Crystal & Space group & System & measured & Theory & Remark & Result \\
\hline
CuAsSe & P-3m1 & - & CuAsSe (Pbcn): density = 5.5 g/cm³ (single crystal, measured density) & r²SCAN & - & lattice constant a 3.918 Å; lattice constant c 9.691 Å; density 5.604 g/cm³; mean distance to the nearest neighbour 2.352 Å \\
Sc2S & P4/nmm & - & - & r²SCAN & - & lattice constant a 3.662 Å; lattice constant c 9.174 Å; density 3.292 g/cm³; mean distance to the nearest neighbour 2.546 Å; shortest distance from Sc to its first shell of neighbours 2.535 Å; longest distance from Sc to its first shell of neighbours 2.596 Å \\
ordered Ge0.75Si0.25 & P-4m2, no. 115 & -1.5% uniaxial strain along [001] & - & r²SCAN & - & lattice constant a 3.982 Å; lattice constant c 5.519 Å; density 4.667 g/cm³; mean distance to the nearest neighbour 2.413 Å; shortest distance from Si to its first shell of neighbours 2.404 Å; longest distance from Si to its first shell of neighbours 2.404 Å \\
Ga4MgO7 & C2/c, no. 15 & at 1.5 GPa & - & r²SCAN & - & lattice constant a 12.52 Å; lattice constant b 8.826 Å; lattice constant c 5.454 Å; density 4.738 g/cm³; mean distance to the nearest neighbour 1.839 Å; shortest distance from Ga to its first shell of neighbours 1.800 Å \\
AgAl6Cu & P4/mmm, no. 123 & - & - & r²SCAN & - & lattice constant a 5.608 Å; lattice constant c 3.967 Å; density 4.436 g/cm³; mean distance to the nearest neighbour 2.755 Å \\
Cs2Sr2PAs & P4mm & - & - & r²SCAN & - & lattice constant a 5.424 Å; lattice constant c 8.215 Å; density 3.757 g/cm³; mean distance to the nearest neighbour 3.253 Å; mean distance from As to its 4 nearest neighbours 3.126 Å \\
AlGa2N3 & P6_3mc, no. 186 & - & - & r²SCAN & - & lattice constant a 3.157 Å; lattice constant c 15.37 Å; density 5.219 g/cm³; mean distance to the nearest neighbour 1.917 Å \\
Au4InSn3 & Pmm2, no. 25 & - & - & r²SCAN & doubtful: two programs disagree under PBEsol & lattice constant a 4.317 Å; lattice constant c 7.457 Å \\
stannite Cu2HgGeS4 & I-42m & - & a = 5.49 Å, density = 5.53 g/cm³ (stannite, 300 K, X-ray) & r²SCAN & - & lattice constant a 5.507 Å; lattice constant c 10.49 Å; density 5.515 g/cm³; mean distance to the nearest neighbour 2.304 Å; shortest distance from Hg to its first shell of neighbours 2.567 Å; longest distance from Hg to its first shell of neighbours 2.567 Å \\
Ti2MoC2Si & P-6m2 & - & - & r²SCAN & - & lattice constant a 3.074 Å; lattice constant c 17.43 Å; density 5.677 g/cm³; mean distance to the nearest neighbour 2.204 Å \\
AgBa2Cu & R3m, no. 160 & -1% biaxial strain in the (11-20) plane & - & r²SCAN & - & lattice constant a 4.610 Å; lattice constant c 24.87 Å; density 4.814 g/cm³; mean distance to the nearest neighbour 3.018 Å; shortest distance from Ba to its first shell of neighbours 3.374 Å; longest distance from Ba to its first shell of neighbours 3.421 Å \\
CeMnSi & P4/nmm, no. 129 & - & a = 4.135, c = 7.312 Å (powder diffraction) & GGA-PBEsol & - & lattice constant a 4.095 Å; lattice constant c 6.390 Å; density 6.915 g/cm³; mean distance to the nearest neighbour 2.511 Å; mean distance from Si to its 4 nearest neighbours 2.354 Å \\
As & P-3m1, no. 164 & - & As (P-3m1): a = 3.61 Å (film, 1 layer, low-energy electron diffraction); As (phase not stated): density = 5.72 g/cm³ (293 K, one allotrope, not named) & r²SCAN+D3(BJ) & - & lattice constant a 3.583 Å; lattice constant c 4.485 Å; density 4.990 g/cm³; mean distance to the nearest neighbour 2.477 Å; mean distance from As to its 3 nearest neighbours 2.477 Å \\
TiNbC & R3m & - & - & r²SCAN & - & lattice constant a 3.114 Å; lattice constant c 14.65 Å; density 6.186 g/cm³; mean distance to the nearest neighbour 2.133 Å \\
MgAu2Sn & Pm & - & - & r²SCAN & - & lattice constant a 3.522 Å; lattice constant b 4.288 Å; lattice constant c 5.562 Å; density 11.05 g/cm³; mean distance to the nearest neighbour 2.783 Å; β of the conventional cell 106.1 ° \\
Al3GaO10Si2 & Pnn2, no. 34 & - & - & r²SCAN & - & lattice constant a 7.823 Å; lattice constant b 7.945 Å; lattice constant c 5.623 Å; density 3.486 g/cm³; mean distance to the nearest neighbour 1.706 Å \\